First-principles data

brucite Mg(OH)2 (P-3m1) | B3LYP | isotropic shear modulus: 29.2 GPa | isotropic Young's modulus: 68.6 GPa | ν (polycrystalline): 0.176 | C11: 154 GPa | C12: 43.3 GPa | C13: 5.5 GPa; vs lab value: shear modulus = 33.4 GPa (Brillouin elastic constants), C11 = 156.7 GPa (brucite, trigonal, single crystal, 300 K, Brillouin scattering), C12 = 44.4 GPa (brucite (CdI2-type, trigonal), single crystal, 300 K, Brillouin spectroscopy), C13 = 12 GPa (brucite, trigonal, single crystal, 300 K, Brillouin scattering)
orthorhombic Ba$_2$YCu$_3$O$_7$ | revTPSS | spin magnetic moment μ$_S$ on the copper atom: 0.00 Bohr magnetons
chrysoberyl (BeAl$_2$O$_4$), based on the r2SCAN crystal structure | RPA | bulk modulus B: 239 GPa; vs lab value: bulk modulus = 242 GPa (chrysoberyl, single crystal, isothermal, pressure derivative assumed 4, static compression)
tetragonal ZrSiS (P4/nmm) | r2SCANh | unit-cell parameter a: 3.552 Å | unit-cell edge length c: 8.082 Å; vs lab value: a = 3.544 Å (tetragonal)
orthorhombic RbPSe$_6$ (Pca2$_1$) | DFT (LDA) | theoretical bandgap energy: 1.58 eV
full-Heusler Co$_2$MnGe | OFR2 | E$_{form}$: -0.29 eV per atom; vs lab value: formation enthalpy = -127 kJ/mol (give or take 0.031, at 298 K, by direct synthesis calorimetry)
trirutile CoTa$_2$O$_6$ | PBE+U | mean atomic volume: 11.8 Å³ per atom; vs lab value: volume = 11.43 Å³/atom (diffraction)
monoclinic Rb$_4$Ge(P$_2$S$_6$)$_2$ (C2/c), using the r2SCAN-rVV10 relaxed structure | PBEsol-1/2 | theoretical minimum vertical gap between the valence and conduction bands: 2.48 eV
rhombohedral LiCa$_3$OsO$_6$ (R$\bar{3}$c) | DFT (LDA) | E$_{form}$: -2.62 eV per atom
hexagonal Nd$_3$Ni$_{13}$B$_2$ (P6/mmm) | DFT-PBEsol | unit-cell parameter a: 4.958 Å | unit-cell edge length c: 10.796 Å; vs lab value: a = 5.005, c = 10.904 Å (hexagonal, X-ray diffraction)
defect chalcopyrite HgGa2S4 (I-4), on the r2SCAN structure | G0W0 from PBE | theoretical bandgap energy: 2.67 eV; vs lab value: band gap = 2.84 eV
triclinic NbBr$_5$ (P$\bar{1}$), using the r2SCAN-rVV10 relaxed structure | an optimally tuned hybrid with spin-orbit coupling | theoretical bandgap energy: 3.01 eV; vs lab value: NbBr5 (phase not stated): band gap = 2.0 eV
rock-salt LiCl | HSE06+D3 | mean atomic volume: 15.6 Å³ per atom; vs lab value: volume = 17.00 Å³/atom (diffraction)
galena (PbS) | revPBE | bulk modulus B: 49 GPa; vs lab value: bulk modulus = 59.3 GPa (galena, single crystal, 298 K, from single-crystal elastic constants)
inverse spinel MgFe$_2$O$_4$ (Imma) | B3LYP | isotropic shear modulus: 85.4 GPa | isotropic Young's modulus: 221 GPa | ν (polycrystalline): 0.291; vs lab value: MgFe2O4 (alloy, Fd-3m): shear modulus = 80.1 GPa (ultrasonics at 300 MPa)
vysotskite (PdS) (P4$_2$/m) | rev-vdW-DF2 | E$_{form}$: -0.42 eV per atom; vs lab value: formation enthalpy = -75 kJ/mol
orthorhombic KY(TeO$_3$)$_2$ (Pnma) | DFT-PBE | E$_{form}$: -1.89 eV per atom
orthorhombic Cs$_2$CdGe$_3$S$_8$ (P2$_1$2$_1$2$_1$) | rVV10 | E$_{form}$: -0.73 eV per atom
BaHgSe2 (Pmc21) | r2SCAN+D4 | unit-cell parameter a: 4.391 Å | b-axis lattice constant: 14.981 Å | unit-cell edge length c: 7.648 Å; vs lab value: a = 4.358, b = 14.881, c = 7.59 Å (153 K, diffraction, on the paper's own axes)
sillenite-type Bi$_{12}$TiO$_{20}$ | DFT-PBE | C33: 102 GPa | C44: 19.5 GPa | C66: 19.5 GPa; vs lab value: C44 = 25 GPa (295 K, piezoelectric resonance)
CsB3O5 (P212121) | r2SCAN+rVV10 | unit-cell parameter a: 6.545 Å | b-axis lattice constant: 8.540 Å | unit-cell edge length c: 8.403 Å; vs lab value: a = 6.18, b = 8.48, c = 9.17 Å (diffraction, on the paper's own axes)
Zn4Si2O7(OH)2·H2O (Imm2) | DFT-PBEsol | mean atomic volume: 11.4 Å³ per atom; vs lab value: volume = 11.48 Å³/atom (diffraction)
hexagonal Ta$_4$AlC$_3$ (P6$_3$/mmc) | rev-vdW-DF2 | isotropic shear modulus: 154 GPa | isotropic Young's modulus: 382 GPa | ν (polycrystalline): 0.237 | C11: 450 GPa | C12: 152 GPa | C13: 150 GPa; vs lab value: shear modulus = 132 GPa (β, 413 MAX phase), Young's modulus = 324 GPa (β, 413 MAX phase), Poisson's ratio = 0.23 (β)
argyrodite (Ag$_8$GeS$_6$), based on the r2SCAN crystal structure | G0W0 from r2SCAN, plus r2SCAN's shift by spin-orbit coupling | theoretical bandgap energy: 1.49 eV; vs lab value: band gap = 1.39 eV (single crystal, photocurrent quantum yield spectra)
monoclinic CaTe$_2$O$_5$ (P2$_1$/c) | PBE+D3 | E$_{form}$: -1.68 eV per atom
trigonal EuZn$_2$P$_2$ (P$\bar{3}$m1) | BEEF-vdW | magnetic moment: 1.40 μB per atom; vs lab value: saturation moment per atom = 1.4 μB (trigonal anti-La2O3 (CaAl2Si2) type, single crystal, in a saturating field, magnetisation versus field)
L21 Co$_2$FeSi | RPBE | magnetic moment: 1.41 μB per atom; vs lab value: saturation moment per atom = 1.5 μB (L2_1, ordered bulk samples)
apatite Ca$_5$(PO$_4$)$_3$F | vdW-DF-cx | mean atomic volume: 12.4 Å³ per atom; vs lab value: volume = 12.47 Å³/atom (diffraction)
orthorhombic GdScS$_3$ (Pnma) | r2SCAN+rVV10 | cohesive energy E$_{coh}$: 5.86 eV per atom
Sr2InNbO6 (P21/c) | DFT (LDA) | mean atomic volume: 12.9 Å³ per atom; vs lab value: volume = 13.35 Å³/atom (diffraction)
orthorhombic MoI$_2$ (Cmce) | optB88-vdW | spin magnetic moment μ$_S$ on the molybdenum atom: 0.00 Bohr magnetons
LaPO4 (P21/c) | PBE0 (remark: of the electrons alone, at long wavelengths) | refr. index: 1.78 | double refraction: 0.0581; vs lab value: refractive index = 1.787 (monazite, at 589 nm, middle principal value)